IBr<sub>2</sub>Cl (space group Pmma) | r²SCAN | main component V<sub>zz</sub> of the iodine EFG tensor 186.56 10²¹ V/m² | EFG asymmetry parameter η at I 0.07 | ¹²⁷I NQR frequency ν<sub>2</sub> (±3/2 ↔ ±5/2) 930.2 MHz
magnesium tetraphosphide (space group P2<sub>1</sub>/c) | r²SCAN | E<sub>form</sub> -0.40 eV/atom
RbNaBaH4 (space group I4mm) | rev-vdW-DF2 | E<sub>form</sub> -0.39 eV/atom
polonium dioxide (space group Fm-3m) | r²SCAN+D4 | theoretical bandgap 1.96 eV
sodium peroxide (space group P-62m) | HSE | total magnetic moment per atom 0.00 μB per atom
Li<sub>2</sub>SiN<sub>2</sub> (space group I-42d) | r²SCAN | atomic volume 9.2 A^3/atom
SnSr<sub>2</sub>GeO<sub>6</sub> (space group I4/m) | HSE | theoretical bandgap 2.99 eV
Ba<sub>3</sub>Ge<sub>2</sub>C<sub>6</sub>H<sub>3</sub> (space group R3m) | GGA-PBEsol | atomic volume 15.8 A^3/atom
RbHClF (space group Pmn21) | r²SCAN, of the electrons alone, at long wavelengths | optical refractive index 1.433 | optical anisotropy Δn 0.035
HgTl<sub>2</sub>Br<sub>4</sub> (space group P4/mmm) | r²SCAN | theoretical bandgap 1.94 eV
Hg<sub>3</sub>O<sub>8</sub>N<sub>2</sub> (space group R-3m) | r²SCAN+rVV10 | density 7.31 g/cm³ | decomposition energy ΔE<sub>d</sub> (compound minus competing phases) 7 meV/atom | crystal binding energy relative to isolated atoms 3.08 eV/atom
Ti<sub>2</sub>Ca<sub>3</sub>ON<sub>4</sub> (space group Immm) | r²SCAN+rVV10 | total magnetic moment per atom 0.00 μB per atom
β-bismuth niobate | r²SCAN | density 7.37 g/cm³ | decomposition energy ΔE<sub>d</sub> (compound minus competing phases) 8 meV/atom | crystal binding energy relative to isolated atoms 5.64 eV/atom [expt.: BiNbO4 (phase not stated): density 7.297 g/cm³ (from XRD lattice parameters)]
Sn<sub>3</sub>CuMgP<sub>5</sub> (space group C2) | r²SCAN+rVV10 | conduction-band density of states effective mass 0.09 m_0 | electron effective mass in the lightest direction 0.10 m_0 | electron effective mass in the heaviest direction 0.11 m_0 | CB to CB+1 separation ΔE at the CBM k-point 0.46 eV | m*<sub>DOS</sub>,h 0.82 m_0 | m<sub>h</sub>* along the lightest direction 0.19 m_0
B2 lead telluride | r²SCAN+rVV10, from the optical spectrum | free-carrier plasma frequency ω<sub>p</sub> 4.39 eV
AgRbSe (space group Cmcm) | a fit to the RPA's screening (on r²SCAN's bands) | inverse screening radius 1.18 Å⁻¹
barium iron niobate (space group P4/mmm) | HSE | theoretical bandgap 1.55 eV
Na2LiSb (space group P63/mmc) | r²SCAN with spin-orbit coupling | r2SCAN spin splitting at the valence band maximum 0.000 meV | r2SCAN-calculated Rashba SOC parameter α of the VB edge 0.00 eV Å | r²SCAN spin-splitting energy ΔE at the CBM 0.000 meV | Rashba parameter at the conduction band minimum (r2SCAN) 0.00 eV Å | valence-band-edge valley splitting calculated with r²SCAN 0.000 meV
YPtP (space group P63/mmc) | r²SCAN with spin-orbit coupling | energy gap at the r²SCAN level with spin–orbit interaction 0.00 eV | topological E<sub>g</sub> (r2SCAN) 0.00 eV
Zn<sub>3</sub>Li<sub>2</sub>O<sub>4</sub> (space group Pmm2) | r²SCAN | electron effective mass m* 0.33 m_0
Ba<sub>5</sub>Sb<sub>2</sub>Te<sub>5</sub>F<sub>6</sub> (space group Cm) | rev-vdW-DF2 | density 5.57 g/cm³ | decomposition energy ΔE<sub>d</sub> (compound minus competing phases) 25 meV/atom
Th<sub>2</sub>Te (space group P6<sub>3</sub>/mmc) | r²SCAN | density 9.52 g/cm³ | decomposition energy ΔE<sub>d</sub> (compound minus competing phases) 218 meV/atom | crystal binding energy relative to isolated atoms 5.33 eV/atom | D(E<sub>F</sub>) 0.73 per eV per atom
Zr<sub>2</sub>MgCaN<sub>4</sub> (space group R-3m) | DD-r²SCANH with spin-orbit coupling | theoretical bandgap 1.83 eV
Th2VN3 (space group Immm) | r²SCAN+rVV10 | density 10.50 g/cm³ | decomposition energy ΔE<sub>d</sub> (compound minus competing phases) -60 meV/atom | crystal binding energy relative to isolated atoms 7.09 eV/atom | D(E<sub>F</sub>) 0.19 per eV per atom
ScGe2 (space group Cmcm) | r²SCAN, for the best-conducting or the mean polarisation | first plasmon energy E<sub>p</sub> (best-conducting or mean polarisation) 16.73 eV
CsNa2Li2Cl5 (space group Amm2) | r²SCAN | static dielectric constant ε<sub>0</sub> 5.8
ZrHf<sub>2</sub>N (space group Cmmm) | r²SCAN, from the optical spectrum | free-carrier plasma frequency ω<sub>p</sub> 3.74 eV
lithium aluminate (space group P4/nmm) | r²SCAN+rVV10 | atomic volume 10.1 A^3/atom [expt.: LiAlO2 (P41212): volume 10.43 Å³/atom (345 K, diffraction)]
InOsSc<sub>2</sub> (space group Fm-3m) | isotropic Eliashberg theory in PBEsol | isotropic Migdal–Eliashberg critical temperature 0.0 K
BaAsH (space group Cmcm) | r²SCAN | density 5.01 g/cm³ | decomposition energy ΔE<sub>d</sub> (compound minus competing phases) 35 meV/atom | crystal binding energy relative to isolated atoms 3.25 eV/atom | D(E<sub>F</sub>) 0.20 per eV per atom
Ge<sub>3</sub>PO<sub>4</sub>Cl<sub>3</sub> (space group R3) | the Bethe-Salpeter equation (on r²SCAN's bands) | total oscillator strength of the lowest bright exciton 0.61 per nm³ | singlet–triplet exchange splitting of the lowest exciton 834.5 meV | Bethe-Salpeter binding energy E<sub>b</sub> of the first singlet exciton 0.984 eV | splitting between the lowest singlet and the lowest bright exciton 0.000 meV
CdHgAsBr (space group I2<sub>1</sub>2<sub>1</sub>2<sub>1</sub>) | r²SCAN, without spin-orbit coupling | electron effective mass m* 0.16 m_0